Simulation summary

- cubic mercuric fluoride: r²SCAN Poisson's ratio (Hill average) 0.411
- cubic strontium hafnate: r²SCAN Poisson's ratio (Hill average) 0.246, longitudinal speed of sound in a polycrystal 6.588 km/s, transverse speed of sound in a polycrystal 3.822 km/s, elastic Debye temperature 525.9 K [measured: SrHfO3 (orthorhombic perovskite, Pnma): longitudinal speed of sound = 6118 m/s (ceramic, 298 K, 91% dense, ultrasonic pulse-echo), transverse speed of sound = 3531 m/s (ceramic, 298 K, 91% dense, ultrasonic pulse-echo), Debye temperature = 490 K (ceramic, from elastic constants, 91% dense, ultrasonic pulse-echo)]
- AuCu3-type YIn3: optB88-vdW Poisson's ratio (Hill average) 0.310, longitudinal speed of sound in a polycrystal 3.483 km/s, transverse speed of sound in a polycrystal 1.827 km/s, elastic Debye temperature 208.0 K
- vacancy-ordered double perovskite cesium hexachlorotungstate(IV) in #225: GGA-PBEsol Poisson's ratio (Hill average) 0.274, longitudinal speed of sound in a polycrystal 2.409 km/s, transverse speed of sound in a polycrystal 1.344 km/s, elastic Debye temperature 146.0 K
- cubic Ca2Sn in Fm-3m: GGA-PBEsol Poisson's ratio (Hill average) 0.232, longitudinal speed of sound in a polycrystal 4.424 km/s, transverse speed of sound in a polycrystal 2.613 km/s, elastic Debye temperature 264.1 K
- Rb2WBr6 in #225: r²SCAN Poisson's ratio (Hill average) 0.287, longitudinal speed of sound in a polycrystal 2.303 km/s, transverse speed of sound in a polycrystal 1.260 km/s, elastic Debye temperature 131.5 K
- zincblende zinc sulphide: GGA-PBEsol Poisson's ratio (Hill average) 0.309, longitudinal speed of sound in a polycrystal 5.461 km/s, transverse speed of sound in a polycrystal 2.870 km/s, elastic Debye temperature 356.7 K [measured: Poisson's ratio = 0.318 (zincblende, polycrystal, CVD multispectral grade), longitudinal speed of sound = 5.51 km/s (β), transverse speed of sound = 2.78 km/s (from the shear modulus and density), Debye temperature = 346 K (from elastic constants, from measured elastic constants)]
- Ba4Se3O in #221: GGA-PBEsol Poisson's ratio (Hill average) 0.255, longitudinal speed of sound in a polycrystal 3.884 km/s, transverse speed of sound in a polycrystal 2.227 km/s, elastic Debye temperature 230.4 K
- cadmium selenide in #225: GGA-PBE Poisson's ratio (Hill average) 0.304, longitudinal speed of sound in a polycrystal 3.814 km/s, transverse speed of sound in a polycrystal 2.022 km/s, elastic Debye temperature 234.3 K [measured: CdSe (P63mc): Poisson's ratio = 0.37, longitudinal speed of sound = 3.86 km/s (300 K), transverse speed of sound = 1.622 km/s (polycrystal, 295 K, ultrasonic pulse-echo), Debye temperature = 181 K]
- ordered Ge0.125Si0.875 in #215: LDA Poisson's ratio (Hill average) 0.230, Vickers hardness (empirical estimate) 9.337 GPa, longitudinal speed of sound in a polycrystal 7.954 km/s, transverse speed of sound in a polycrystal 4.708 km/s, elastic Debye temperature 571.7 K
- Sb2Si2O7 in #227: GGA-PBEsol Poisson's ratio (Hill average) 0.313, longitudinal speed of sound in a polycrystal 7.660 km/s, transverse speed of sound in a polycrystal 3.996 km/s, elastic Debye temperature 608.3 K
- cubic diamond (carbon): GGA-PBEsol Poisson's ratio (Hill average) 0.079, Vickers hardness (empirical estimate) 79.65 GPa, longitudinal speed of sound in a polycrystal 18.03 km/s, transverse speed of sound in a polycrystal 12.19 km/s, elastic Debye temperature 2227 K [measured: Poisson's ratio = 0.07 (diamond, CVD), Vickers hardness = 10000 kgf/mm² (diamond), longitudinal speed of sound = 18 km/s (diamond, 293 K), transverse speed of sound = 12.8 km/s (diamond), Debye temperature = 1860 K (diamond, approximate)]